Formula; Symmetry; System; Theory; Remark; Result; experiment
Ru4Pt3; I4/mmm, no. 139; -; DFT (PBEsol); -; V/N 14.0 Å3/atom; -
CaLa2TiP4; P2/m, no. 10; -; DFT (r2SCAN); -; average of the 6 shortest interatomic distances from the La site 2.976 Å; -
Cu3AsTe4; I-42m, no. 121; -; hybrid DFT (HSE06); doubtful: it includes the strain energy of another functional's geometry; enthalpy of formation -0.12 eV per atom; -
Pb7SSe4Te2; R-3m; -; BEEF-vdW; doubtful; directionally averaged hole effective mass (harmonic mean) 0.142 m_e; -
Fr3RbAu4; Pmmm; -; DFT (PBEsol); without LO-TO splitting; highest phonon wavenumber at q = 0 (without LO–TO splitting) 77 1/cm; -
Na3SbO4; P-43n, no. 218; -; DFT (r2SCAN); -; directionally averaged hole effective mass (harmonic mean) 3.170 m_e; -
CdI2-type NiO2; -; ε_[0001] = -1.5%, uniaxial; optB86b-vdW; doubtful: it relaxed to a cell whose proportions differ from the given one's by over 8%; effective mass of electrons 0.73 m_e; -
Mg2PdAl; P63/mmc, no. 194; -; HISS; without LO-TO splitting; highest phonon wavenumber at q = 0 (without LO–TO splitting) 321 1/cm; -
CoAu5In2; Pmm2, no. 25; -; DFT (r2SCAN); -; "lattice parameter a 4.660 Å; cell length b 6.011 Å; c 5.056 Å; mass density 14.93 g/cm^3; average nearest-neighbor distance ⟨d_NN⟩ 2.855 Å"; -
Pd7Au; Fm-3m, no. 225; -; PET-MAD-S 1.6 (machine-learned potential); without LO-TO splitting; highest phonon wavenumber at q = 0 (without LO–TO splitting) 209 1/cm; -
Ga3Se4; R-3m, no. 166; -; r²SCAN+D3(BJ); -; "mass density 5.856 g/cm^3; average nearest-neighbor distance ⟨d_NN⟩ 2.538 Å; lattice parameter a 3.734 Å; c 36.99 Å; average of the 6 shortest interatomic distances from the Ga site 2.651 Å"; -
Cr2MoNb2N5; P1; -; PBEsol+DMFT; -; "largest lasting magnetic moment of any d shell in the paramagnetic regime 2.395 Bohr magnetons; largest unscreened (instantaneous) d-shell local moment 2.735 Bohr magnetons"; -
MoN; P63/mmc, no. 194; [0001]–[11-20] shear strain: +1.5%; DFT (PBEsol); -; "density of states within about 0.2 eV of the Fermi energy 0.382 states/eV per atom; energy relative to the unstrained structure 1.641 meV/atom; tangential stress 3.581 GPa"; -
Mg4SSe2Te; Aem2, no. 39; -; DFT (PBEsol); doubtful; directionally averaged hole effective mass (harmonic mean) 0.666 m_e; -
NbGeC2; P3m1, no. 156; under biaxial strain of +1% in the (0001) plane; DFT (PBEsol); -; "density of states within about 0.4 eV of the Fermi energy 0.328 states/eV per atom; energy relative to the unstrained structure 2.693 meV/atom; average of the two in-plane principal stresses (tension taken as positive) 3.493 GPa"; -
Tl3TeO3F3; R3, no. 146; -; DFT (PBEsol); -; enthalpy of formation -1.38 eV per atom; -
TiAgCo2; P4/mmm; -; LAK; doubtful; magnetic moment per atom 0.34 μ_B/atom; -
NiTi; P-3, no. 147; +2% biaxial strain in (0001), no Poisson relaxation; hybrid DFT (HSE06); -; computed E_g 0.00 eV; unstrained NiTi (austenite, Pm-3m): band gap 0 eV (metallic, no gap)
TiVB6; Cm, no. 8; -; DFT (PBEsol); -; compression modulus 258 GPa; -
FeTe; P63/mmc, no. 194; -; r²SCAN+SOC; -; "density of states within about 0.2 eV of the Fermi energy 0.897 states/eV per atom; maximum local spin moment 2.843 Bohr magnetons; maximum on-site orbital magnetic moment (absolute value) 0.054 Bohr magnetons"; FeTe (P4/nmm): ordered moment 2 μB (for Fe, approximate, slightly off-stoichiometric)
Ca4PtAg; C2/c, no. 15; under biaxial strain of +0.8% in the (001) plane; DFT (r2SCAN); -; "density of states within about 0.4 eV of the Fermi energy 0.602 states/eV per atom; energy relative to the unstrained structure 0.606 meV/atom; average of the two in-plane principal stresses (tension taken as positive) 0.456 GPa"; -
Pb3ZnSSe3; Cm; -; DFT (r2SCAN); -; enthalpy of formation -0.65 eV per atom; -
B4AlP3Sb2; Imm2, no. 44; -; DFT (r2SCAN); -; "mass density 4.299 g/cm^3; average nearest-neighbor distance ⟨d_NN⟩ 2.113 Å; lattice parameter a 3.444 Å; cell length b 3.543 Å; c 25.74 Å; average of the 4 shortest interatomic distances from the B site 2.113 Å"; -
WInOCl4; C2/m, no. 12; -; r²SCAN+rVV10; -; V/N 22.4 Å3/atom; -
Sr8AgN4; R-3m, no. 166; -; PET-OMAD-S (machine-learned potential); -; "elastic constant C44 6.33 GPa; Hill-averaged Poisson ratio 0.281; polycrystalline longitudinal elastic wave velocity v_l 3.230 km/s; aggregate shear-wave velocity V_S 1.782 km/s; elastic Debye temperature θ_D 193.7 K"; -
MnCoGe; Pnma; -; DFT (r2SCAN); -; "lattice parameter a 5.914 Å; cell length b 3.824 Å; c 6.892 Å; mass density 7.949 g/cm^3; average nearest-neighbor distance ⟨d_NN⟩ 2.402 Å"; a = 5.919, b = 3.813, c = 7.062 Å (1.2 K, neutron powder diffraction, on the paper's own axes)
C8H6Br4; P-1; -; HSE06+D3; -; V/N 15.5 Å3/atom; volume 14.70 Å³/atom (100 K, diffraction)
Pd3Ni5; P4/mmm, no. 123; -; DFT (r2SCAN); -; computed E_g 0.00 eV; -
Zr6Co4AgAu; I4/mmm, no. 139; ε_[001] = +1%, uniaxial; DFT (r2SCAN); -; "density of states within about 0.4 eV of the Fermi energy 1.103 states/eV per atom; energy relative to the unstrained structure 0.292 meV/atom; tension-positive uniaxial stress 0.480 GPa"; -
MgZrZn; P4/nmm; -; BLYP; -; density of states within about 0.2 eV of the Fermi energy 0.625 states/eV per atom; -
Sb6TeSe3; Pm; +3.6% biaxial strain in the (100) plane; SCAN; -; density of states within about 0.2 eV of the Fermi energy 0.378 states/eV per atom; -
Cr3NiP4; Cc, no. 9; -; DFT (r2SCAN); -; "density of states within about 0.4 eV of the Fermi energy 0.432 states/eV per atom; spin polarization near E_F -19.21 %; maximum local spin moment 1.969 Bohr magnetons"; -